Simulation summary

[r²SCAN] ZrTi2Sb (P4_2/mmc): average volume per atom = 19.4 Å^3/atom
[HSE06] Cu2ZnGeTeS3 (P1): average volume per atom = 20.9 Å^3/atom
[r²SCAN] ScAlGe (Cmcm): average volume per atom = 17.9 Å^3/atom
[HSE06] MgCdZn2O4 (I-42m): average volume per atom = 12.9 Å^3/atom
[r²SCAN] Ba2Zn2ClF7 (P2_1/m): average volume per atom = 15.8 Å^3/atom; vs measured: volume = 15.92 Å³/atom (diffraction)
[r2SCAN+rVV10] SnSe2 (R-3m): average volume per atom = 26.8 Å^3/atom; vs measured: SnSe2 (P-3m1): volume = 25.74 Å³/atom (diffraction)
[HSE06+D3] Bi3InSe6 (R3m): average volume per atom = 26.4 Å^3/atom
[HSE06+D3] ZnBeTe2 (I-42d): average volume per atom = 24.2 Å^3/atom